Formula  Space group  Case  Method  Remark  Result  measured
LaSc₂NSe₂  P3̄m1  -  MACE-MPA-0 (machine-learned potential)  -  elastic stiffness constant C44 68.06 GPa; ν_VRH 0.250; polycrystalline longitudinal sound velocity 5.316 km s⁻¹; polycrystalline transverse sound velocity 3.069 km s⁻¹; elastic-constant Debye temperature T_D 377.6 K  -
ScZn₃  Pm3̄m  -  r2SCAN-L  doubtful: it includes the strain energy of another functional's geometry  E_form -0.25 eV/atom  -
NaCa₂PO  P4/mmm  -  HSE06  -  calculated minimum direct energy gap 1.836 eV  -
ReMoS₃Te  P3m1  at a pressure of 1.5 GPa  rVV10  -  mean density of states in a window of roughly ±0.2 eV centred on E_F 0.393 states/eV per atom  -
Lu₂Sc₄Bi₃Te₃  C2/m  -  r2SCAN  -  E_form -1.09 eV/atom  -
3R-AgInO₂  -  -3% strain along the [112̄0] axis, no transverse cell relaxation  WC  without LO-TO splitting  maximum zone-center phonon frequency (no LO-TO splitting) 619 cm-1  unstrained AgInO2 (3-layer polytype, R-3m): highest zone-centre phonon 614 cm⁻¹ (powder, Raman)
Ru₃Cu  Pmmm  -  PET-OMAD-S (machine-learned potential)  -  cell volume per atom 12.9 Å^3/atom  -
TlSnF₃  R3̄  -  rVV10  -  bulk modulus K 25 GPa  -
Ba2CoGe  Cm  -  r2SCAN  -  mean density of states in a window of roughly ±0.4 eV centred on E_F 0.621 states/eV per atom; spin polarization ratio near the Fermi energy -11.27 %  -
V₆IrGe  Pm3̄  -  HSE06  -  cell volume per atom 13.2 Å^3/atom  -
Cu3InSnSe2  R-3m  -  r2SCAN  -  mean density of states in a window of roughly ±0.2 eV centred on E_F 0.446 states/eV per atom  -
Al₆As₅Sb  P3m1  -3% (0001) biaxial strain  PBEsol  without LO-TO splitting  maximum zone-center phonon frequency (no LO-TO splitting) 388 cm-1  -
Mg₂LuZn₄  I4/mmm  -  PET-OMAD-S (machine-learned potential)  -  cell volume per atom 17.4 Å^3/atom  -
rock-salt BaSe  Fm-3m  -  LDA+SOC  -  cell volume per atom 34.1 Å^3/atom  volume 35.94 Å³/atom (diffraction)
Mg₂CdO₃  Immm  -  MACE-MPA-0 (machine-learned potential)  -  cell volume per atom 11.1 Å^3/atom  -
Ca₂Sn₃O₈  C2/m  at a pressure of 15 GPa  r2SCAN  -  a-axis lattice constant 10.87 Å; unit-cell edge length b 6.185 Å; cell parameter along the c axis 5.198 Å; ρ 5.751 g cm⁻³; mean nearest-neighbor separation 2.052 Å; average Sn-site bond length (6 nearest neighbors) 2.044 Å  -
CsTiO₆Cl  P312  -  r2SCAN-L  -  cell volume per atom 15.6 Å^3/atom  -
BiAsS₃  Pmn2₁  -  rVV10  doubtful: the cell and its end members may not have kept one structure  formation energy referenced to the Pnma phases of As₂S₃ and Bi₂S₃ 40.38 meV per atom  -
WV₂C₂  R3̄m  -  PBEsol  -  cell volume per atom 10.5 Å^3/atom  -
α-KrF₂  I4/mmm  at a pressure of 4 GPa  HSE06+D3  -  dilatation ΔV/V -19.79 %  -
Ta₃Nb₄  I4/mmm  -  HSE06  -  E_form 0.00 eV/atom  -
Mn2Ge  P63/mmc  +4.5% shear strain between [0001] and [11-20]  HISS  doubtful  strain energy 2.550 meV per atom; shear stress τ 1.002 GPa  -
ordered Mg₀.₅Cd₀.₅Se  Pmc2₁  -  HSE06  -  calculated minimum direct energy gap 2.535 eV  -
In₄Co₄BiSb₃  P4̄3m  +1% [110] uniaxial strain  PET-OMat-S (machine-learned potential)  -  lowest optical-branch frequency at the BZ center (negative for an imaginary mode) 58.17 cm-1  -
AgZnAsS₄  I4̄  -  SevenNet-l3i5 (machine-learned potential)  -  E_form -0.24 eV/atom  -
HfTiNbSn  P4mm  -  HSE06  -  cell volume per atom 19.5 Å^3/atom  -
BiSb₃S₄Te₂  Cm  -  rVV10  -  cell volume per atom 28.4 Å^3/atom  -
Ti₂Ru₃Al  Cmmm  -  PBEsol  -  λ 0.286; electron mean free path at room temperature 11.81 nm  -
W3Se2Te4  P-6m2  -2.4% uniaxial strain along [0001]  HSE06  -  calculated E_gap 0.60 eV  -
ZrCuSi  P-6m2  -  PBEsol  doubtful: two programs disagree under PBEsol  isotropically averaged Drude plasma energy 4.323 eV; ω_p (basal plane) 4.250 eV  -
Ga₂AlAsS₃  Cm  -  PBEsol  -  bulk modulus K 41 GPa  -
Au₂GeSb  R3̄m  -  HSE06  -  E_form 0.11 eV/atom  -